| formula | symmetry | case | measured | functional | result |
|---|---|---|---|---|---|
| 2H-BaMnO3 | P63/mmc | - | ordered moment = 1.31 μB (for Mn, 1.7 K, neutron powder diffraction) | PBEsol+U | maximum spin magnetic moment on a single atom 3.047 μ_B |
| WVSi<sub>4</sub> | I4<sub>1</sub>/amd | - | - | MACE-MPA-0 (machine-learned potential) | average volume per atom 13.2 Å3/atom |
| GeSi2 | P3m1 | - | - | r²SCAN | m<sub>e</sub>* 0.27 m_e |
| Pd<sub>2</sub>Ni<sub>3</sub> | C2/m | ferromagnetic | - | PW91 | net magnetic moment μ 0.55 μ_B/atom |
| Hf<sub>2</sub>Zr<sub>3</sub>VN<sub>6</sub> | C2 | uniaxial [010] strain of +3% | - | r²SCAN | mean density of states in a window of roughly ±0.4 eV centred on E<sub>F</sub> 0.354 states/eV per atom; strain energy 10.05 meV per atom; uniaxial normal stress (compression negative) 9.452 GPa |
| orthorhombic Ag<sub>2</sub>SO<sub>4</sub> | Fddd | - | optical gap = 3.86 eV (at room temperature, by diffuse reflectance, on a polycrystalline sample) | PBE+D3(BJ) | calculated bandgap energy 1.19 eV |
| ordered Mg<sub>0.5</sub>Cd<sub>0.5</sub>Te | R3m | under biaxial strain of +0.75% in the (0001) plane | - | PBE | hole conductivity effective mass (directional harmonic mean) 0.260 m_e |
| AlB2-type ScB<sub>2</sub> | - | uniaxial [1-100] strain of -0.5% | - | r²SCAN | mean density of states in a window of roughly ±0.2 eV centred on E<sub>F</sub> 0.281 states/eV per atom; average Fermi velocity 6.323 10⁵ m/s; strain energy 0.432 meV per atom; uniaxial normal stress (compression negative) -2.547 GPa |